Computed values

compound, symmetry, case, method, result, experiment
ferroelectric lithium tantalate, -, uniaxial [112̄0] strain of +0.75%, HSE06@PBE, calculated bandgap 5.61 eV, unstrained LiTaO3 (R3c): band gap 4.7 eV
Cu2NiSn, F-43m, at 10 GPa, r2SCAN meta-GGA, volume per atom 12.7 Å^3/atom, Cu2NiSn (Fm-3m) at ambient pressure: volume 13.26 Å³/atom (diffraction)